{"compound": "KCsH₂Br₄", "space_group": "I422, No. 97", "method": "r²SCAN+SOC", "E_f [eV atom⁻¹]": -1.2}
{"compound": "Fe₃Pt", "space_group": "R-3m, No. 166", "method": "r2SCAN", "volume [Å^3/atom]": 13, "lab value": "Fe3Pt (Pm-3m): volume 12.97 Å³/atom (diffraction)"}
{"compound": "MoW₂Ta₃", "space_group": "Cmm2, No. 35", "method": "MACE-MPA-0 (machine-learned potential)", "E_f [eV atom⁻¹]": -0.1}
{"compound": "BaSr2O3", "space_group": "Immm", "method": "LDA", "volume [Å^3/atom]": 18}
{"compound": "MgHg4SeTe4", "space_group": "Imm2", "system": "at 1 GPa", "method": "PBEsol", "remark": "without LO-TO splitting", "ω_max(Γ) [cm-1]": 276}
{"compound": "TiAl2", "space_group": "Cmmm", "method": "PBEsol", "DOS near EF (about ±0.2 eV) [states/eV per atom]": 0.444, "Drude ħω_p (rms average over x, y and z) [eV]": 3.357, "mean ρ0 × λ over crystal directions [10⁻¹⁶ Ω m²]": 19.39}
{"compound": "Zn₃AuPd₂", "space_group": "P4/mmm, No. 123", "method": "PBEsol", "basal-plane ρλ [10⁻¹⁶ Ω m²]": 10.87, "ρ0λ along c [10⁻¹⁶ Ω m²]": 9.547, "Hill-averaged Poisson ratio": 0.382, "polycrystalline longitudinal sound velocity [km/s]": 4.239, "shear sound speed (polycrystalline) [km/s]": 1.855, "elastic-constant Debye temperature TD [K]": 257.1}
{"compound": "ZnGa2SiP4", "space_group": "I-42m", "method": "SCAN+rVV10", "volume [Å^3/atom]": 19}
{"compound": "SnZnNa₂STe₃", "space_group": "Cm, No. 8", "method": "PBEsol", "a [Å]": 8.285, "lattice parameter b [Å]": 8.662, "length of lattice vector c [Å]": 8.218, "density [g/cm^3]": 4.158, "average nearest-neighbor distance [Å]": 2.567, "β angle of the conventional unit cell [°]": 119.1}
{"compound": "AlAg", "space_group": "Pnma, No. 62", "method": "PBEsol", "volume [Å^3/atom]": 17, "lab value": "AlAg (R-3m): volume 17.18 Å³/atom (diffraction)"}
{"compound": "ordered PbSe₀.₇₅S₁.₂₅", "space_group": "Cm, No. 8", "method": "PBEsol", "volume [Å^3/atom]": 26}
{"compound": "Cr₂Ba₃S₆", "space_group": "I4/mmm, No. 139", "method": "PET-OMat-S (machine-learned potential)", "elastic stiffness constant C44 [GPa]": 15.15, "Hill-averaged Poisson ratio": 0.308, "polycrystalline longitudinal sound velocity [km/s]": 4.369, "shear sound speed (polycrystalline) [km/s]": 2.303, "elastic-constant Debye temperature TD [K]": 260.2}